When PtI3Cl (space group I-4, No. 82) is calculated with r²SCAN+rVV10, the ρ is 6.25 g/cm³, the E_compound − E_competing phases is 139 meV atom⁻¹ and the cohesion energy is 2.53 eV atom⁻¹.

When lanthanum oxide hydroxide (space group P63mc, No. 186) is calculated with r²SCAN+rVV10, the average volume per atom is 12.3 Å^3/atom.

We ran r²SCAN+rVV10 on NaLuO2 (space group C2/c) and found that its magnetization M is 0.00 μB per atom.

When K2CuCrF6 (space group Fm-3m, No. 225) is calculated with DFT (r2SCAN), the maximum local magnetic moment is 2.49 Bohr magnetons, the saturation magnetization is 0.00 T and the lowest energy among non-FM spin configurations, referenced to FM is -0.8 meV per magnetic atom.

We ran DFT (LDA) on Mn5Si3C (space group P63/mcm, No. 193) (remark: the magnetic order is undecided) and found that its maximum local magnetic moment is 0.19 Bohr magnetons, its saturation magnetization is 0.06 T, its absolute spin polarisation at the Fermi level is 19 % and its lowest energy among non-FM spin configurations, referenced to FM is 0.0 meV per magnetic atom.

We ran r²SCAN+rVV10 on K2TaTcN4 (space group P21, No. 4) and found that its ρ is 4.79 g/cm³, its E_compound − E_competing phases is 94 meV atom⁻¹, its cohesion energy is 5.14 eV atom⁻¹ and its Fermi-level density of states is 0.07 per eV per atom.

We ran DFT (r2SCAN) on rubidium strontium fluoride (space group R-3, No. 148) and found that its ρ is 3.52 g/cm³, its E_compound − E_competing phases is 72 meV atom⁻¹ and its cohesion energy is 4.66 eV atom⁻¹.

When KTcAs (space group P4/nmm, No. 129) is calculated with r²SCAN+rVV10 (remark: the magnetic order is undecided), the magnetization M is 0.00 μB per atom.

We ran DFT (r2SCAN) on NaMn3O6 (space group P1, No. 1) and found that its magnetization M is 0.50 μB per atom.

When LaBiO2Te (space group I4mm, No. 107) is calculated with r²SCAN+D4, harmonic, the min. optical phonon freq. at Γ (DFT-r2SCAN, neg. if imag.) is 45 1/cm, the r2SCAN maximum zone-center phonon frequency without the nonanalytic correction is 413 1/cm, the min. cell-doubling phonon freq. (r2SCAN, imaginary as negative) is 13 1/cm, the r²SCAN minimum phonon frequency (negative if imaginary, otherwise set to 0) is 0 1/cm, the ω_max (r2SCAN) is 510 1/cm and the avg. phonon freq. (DFT, r2SCAN) is 201 1/cm.

We ran DD-r²SCANH with spin-orbit coupling on Cs2SnI2Cl4 (space group I4/mmm, No. 139) and found that its excess of the smallest direct bandgap over the fundamental bandgap at the DD-r2SCANH level is 0.00 eV.

When Co3Al3Cr2O12 (space group R3, No. 146) is calculated with DFT (r2SCAN), the magnetization M is 0.00 μB per atom.

We ran r²SCAN+rVV10 on CsPt3Bi3 (space group P-3m1, No. 164) and found that its average volume per atom is 33.2 Å^3/atom.

When RaSiO2S (space group P212121, No. 19) is calculated with hybrid DFT (HSE06), the computed band gap E_g is 5.10 eV.

We ran DFT (r2SCAN) on SrNi2As2 (space group P4/nmm, No. 129) and found that its ρ is 6.85 g/cm³, its E_compound − E_competing phases is 27 meV atom⁻¹, its cohesion energy is 4.07 eV atom⁻¹ and its Fermi-level density of states is 0.65 per eV per atom.

We ran HSEsol on příbramite (copper antimony diselenide) and found that its average volume per atom is 23.3 Å^3/atom.

Experiment gives CoAs2 (P21/c) a density of 7.479 g/cm³ (deformed marcasite, 299 K). We ran DFT (r2SCAN) on CoAs2 (space group P21/c) and found that its ρ is 7.53 g/cm³, its E_compound − E_competing phases is 11 meV atom⁻¹, its cohesion energy is 3.75 eV atom⁻¹ and its Fermi-level density of states is 0.08 per eV per atom.

We ran DFT (r2SCAN) on Sr2Mn3As2O2 (space group I4/mmm, No. 139) and found that its formation energy per atom is -1.67 eV atom⁻¹.

We ran r²SCAN+rVV10 on CsSrBi (space group Pnma) and found that its ρ is 5.25 g/cm³, its E_compound − E_competing phases is 6 meV atom⁻¹ and its cohesion energy is 2.66 eV atom⁻¹.

We ran DFT (r2SCAN) on V5Sb4 (space group I4/m, No. 87) and found that its maximum local magnetic moment is 1.86 Bohr magnetons, its saturation magnetization is 0.36 T and its absolute spin polarisation at the Fermi level is 17 %.

When BaMn3O4 (space group P21/m) is calculated with r²SCAN+U, the E_compound − E_competing phases is 62 meV atom⁻¹.

When Gd2MoO6 (space group P-1, No. 2) is calculated with DFT-PBE, the maximum local magnetic moment is 6.78 Bohr magnetons, the saturation magnetization is 0.00 T and the lowest energy among non-FM spin configurations, referenced to FM is -3 meV per magnetic atom.

In the lab, Ag3SbS3 (R3c) shows a refractive index of 3.1 (pyrargyrite, at 589 nm) and a size of the birefringence of 0.2 (pyrargyrite, single crystal, at 589 nm). We ran an independent-particle absorption spectrum (r²SCAN+rVV10, shifted to HSE06's gap) on pyrargyrite silver thioantimonite (gap: HSE06, wavelength: 589, thickness: 500) and found that its computed offset of the absorption edge above E_g is 0.94 eV, its difference in optical absorption threshold between polarizations is 0.22 eV, its optical absorption coefficient α at 589 nm is 0.00 per μm, its theoretical maximum solar cell efficiency for a film 500 nm thick is 9.2 %, its optical constant n at 589 nm is 3.27 and its birefringence at 589 nm is 0.213.

We ran DFT (r2SCAN) on SrIBr (space group Pnma) and found that its formation energy per atom is -2.20 eV atom⁻¹.

When WHI2 (space group Cmcm, No. 63) is calculated with r²SCAN+U+rVV10, the maximum local magnetic moment is 1.03 Bohr magnetons, the saturation magnetization is 0.00 T and the lowest energy among non-FM spin configurations, referenced to FM is -517 meV per magnetic atom.

When KSrVS4 (space group P21, No. 4) is calculated with DFT-PBE, the magnetization M is 0.00 μB per atom.

When tantalum pentaiodide (space group P-1, No. 2) is calculated with hybrid DFT (HSE06), the computed band gap E_g is 1.67 eV.

Experiment gives NaBaP (P-62m) a volume of 28.37 Å³/atom (diffraction). When NaBaP (space group P-62m, No. 189) is calculated with r²SCAN+rVV10, the average volume per atom is 28.0 Å^3/atom.

When LaTa8N (space group I4mm, No. 107) is calculated with DFT (r2SCAN), the magnetization M is 0.00 μB per atom.

When Ca3Ru2Ga2Si4 (space group Immm, No. 71) is calculated with DFT (r2SCAN), the K_0 is 92 GPa.

When Sr2V3O9 (space group P21) is calculated with r²SCAN+rVV10, the formation energy per atom is -2.98 eV atom⁻¹.

When CuBS2 (space group P21/c, No. 14) is calculated with DFT-PBE, the magnetization M is 0.00 μB per atom.